We ran vdW-DF-cx on berthierite (FeSb<sub>2</sub>S<sub>4</sub>) and found that its lattice constant a is 11.076 Å, its lattice constant b is 3.609 Å and its lattice constant c is 13.422 Å. In experiments on it, a = 11.401, b = 3.758, c = 14.148 Å (diffraction, on the paper's own axes).
We ran revPBE on orthorhombic NaSc(SeO3)2 (Pnma, no. 62) and found that its lattice constant a is 13.318 Å, its lattice constant b is 5.604 Å and its lattice constant c is 8.466 Å. When it is measured, a = 12.807, b = 5.465, c = 8.141 Å (298 K, diffraction, on the paper's own axes).